First-principles data

r2SCAN+D3(BJ) predicts that ZrSn2S5Se (P3m1) has an atomic volume of 23.4 Å³/atom. PBE0@PBE predicts that SiGeO4 (Cmmm) has a calculated minimum direct energy gap of 6.133 eV. Experiment gives LaLuO3 (Pnma) an optical gap of 5.6 eV (at an unstated temperature, on a single crystal). LDA gives LaLuO3 (P3m1) (under biaxial strain of -0.8% in the (0001) plane) a calculated minimum direct energy gap of 4.353 eV. PBE predicts that ordered HfGe0.5Si0.5O4 (R3m) has a harmonic mean of the directional hole effective masses of 2.132 m0. PBEsol gives ordered Si2.5Ge0.5C2 (Cm) (+1% uniaxial deformation along [100]) a lattice parameter a of 10.90 Å, a length of lattice vector b of 3.155 Å, a cell length c of 8.035 Å, a density ρ of 3.605 g/cc, a mean nearest-neighbour distance of 1.946 Å and a d_min(Si–first shell) of 1.892 Å. rigid-ion Morse (force field) gives ordered SrZr0.5Ti0.5O3 (I4/m) (under biaxial strain of +0.75% in the (001) plane) an atomic volume of 13.2 Å³/atom. PET-OMAD-S+D3(BJ) (machine-learned potential) predicts that Sn3ZrS4Se4 (P-3m1) has a compression modulus of 44 GPa. LDA gives VO2 (I4/m) (at 15 GPa) (remark: doubtful: the average over energy may be far from the value at the Fermi level itself, and can even change the other way) a D(E) averaged from about 0.4 eV below to about 0.4 eV above E_F of 0.481 states/eV per atom and a near-E_F spin polarization of 61.43 %. PBE+D3(BJ) gives trigonal Te (P3121) (under biaxial strain of -0.5% in the (10-10) plane) a strain-induced change in total energy of 0.448 meV/atom and an average in-plane stress (tensile positive) of -0.354 GPa. r²SCAN gives ordered Ge1.5Si0.5C (P3m1) a D(E) averaged from about 0.2 eV below to about 0.2 eV above E_F of 0.178 states/eV per atom. PET-MAD-S 1.6 (machine-learned potential) gives Hf2Zr2CN3 (R-3m) (remark: without LO-TO splitting) a highest-frequency Γ mode without LO–TO splitting of 605 cm^-1. PBE predicts that TaOTe (Cmmm) has an atomic volume of 18.8 Å³/atom. MACE-MPA-0 (machine-learned potential) predicts that Ba2ScGaO4F2 (I4/mmm) (under biaxial strain of +1% in the (110) plane) has a strain-induced change in total energy of 1.360 meV/atom and an average in-plane stress (tensile positive) of 1.508 GPa. PBE gives ordered Hf0.25Zr0.5Ti0.25O2 (P-4m2) (remark: doubtful: it includes the strain energy of another functional's geometry) a formation enthalpy of -3.28 eV/atom. PBEsol gives HfZr2N3 (C2/m) (+4.5% shear strain between [100] and [010]) a mean nearest-neighbour distance of 2.229 Å, a d_min(Hf–first shell) of 2.211 Å and a first-shell Hf bond distance (max.) of 2.271 Å. vdW-DF-cx predicts that RbCuMnS2 (I-4m2) (+1% biaxial strain in the (100) plane) has an electron effective mass m* of 0.92 m0.